Computed values

| Formula | Symmetry | Functional | Remark | Cell volume per atom [Å^3/atom] | measured |
|---|---|---|---|---|---|
| Cu₂Pt₆Ca₃Ba | R3m | PBEsol | - | 18.3 | - |
| Rb2ReCl6 | Fm-3m | PBEsol | not the ground state | 27.3 | - |
| antifluorite lithium telluride | Fm-3m | PET-OMat-S (machine-learned potential) | - | 23.0 | volume 22.93 Å³/atom (diffraction) |
| RuMo₃Ge₄ | R3 | PBEsol | - | 14.8 | - |
| ZnPt | Pmmn | r2SCAN+SOC | - | 14.5 | ZnPt (P4/mmm): volume 14.40 Å³/atom (diffraction) |
| VWGeSi3 | Amm2 | PBEsol | - | 13.4 | - |
| Ir₃CoRh₄Mn₄Si₄ | P-43m | PET-OMat-S (machine-learned potential) | - | 13.2 | - |
| Mg2Cu | Fddd | PET-OMat-S (machine-learned potential) | - | 18.0 | volume 18.22 Å³/atom (diffraction) |
| BiMg₂Li₂As | P-4m2 | PBEsol+D3 | - | 21.8 | - |
| GaFe₂Ti₃ | P4/mmm | PET-OMat-S (machine-learned potential) | - | 13.9 | - |
| AlIn₃Sb₃As | Pm | MS-PBEl | - | 32.4 | - |
| CoFeMn₃Ge₃ | P6₃22 | PBEsol | - | 12.6 | - |
| Al₂Ni₂PtRu | P4mm | PBEsol | - | 12.5 | - |
| ordered Zr₀.₂₅Ti₀.₇₅Se₃ | Cm | rev-vdW-DF2 | - | 21.9 | - |
| Mg2Sc3Ni2 | Cmmm | PBEsol | - | 19.0 | - |
| Rh₅IrWV | Amm2 | HSE12s | - | 13.4 | - |
| Ag₂Pr₂O₅ | C2/m | SevenNet-0 (machine-learned potential) | - | 15.4 | - |
| Sn₃CoFe₂ | Cmmm | PBEsol | - | 16.8 | - |
| CuCs₂As | Cmcm | HSE06 | - | 35.5 | - |
| Pd₂Yb | Fd-3m | PBEsol | doubtful: two programs disagree under PBEsol | 18.1 | - |
| BiSn₂Ag | P2₁/m | PBEsol | - | 25.0 | - |
| ordered In₀.₂₅Ga₀.₇₅N | I-42m | MACE-MPA-0 (machine-learned potential) | - | 12.6 | - |
| ZnAg4 | Immm | r²SCAN | - | 16.7 | - |
| Cu₉ScCa₂ | C2/m | MACE-MPA-0 (machine-learned potential) | - | 15.9 | - |
| UMoN4 | P4/mmm | HSEsol | - | 10.5 | - |
| silver bismuth tungstate (AgBiW₂O₈) | C2/m | HSE06 | - | 13.7 | - |
| Rb2LiRhH6 | P-3m1 | PBEsol | - | 14.8 | - |
| CrTa₂Ba₃O₉ | P-3m1 | PBEsol | - | 13.0 | - |
| Cr₄Lu₃LaC₂Si₄ | Amm2 | PET-OMat-S (machine-learned potential) | - | 16.2 | - |
| Nb₂VAlO₈ | Cm | HSE06 | - | 12.2 | - |
| Mg3HfTi2Pd6 | Cmmm | HSE06 | - | 16.6 | - |
| Zr3Pt4Si4 | Immm | SCAN+rVV10 | - | 15.8 | - |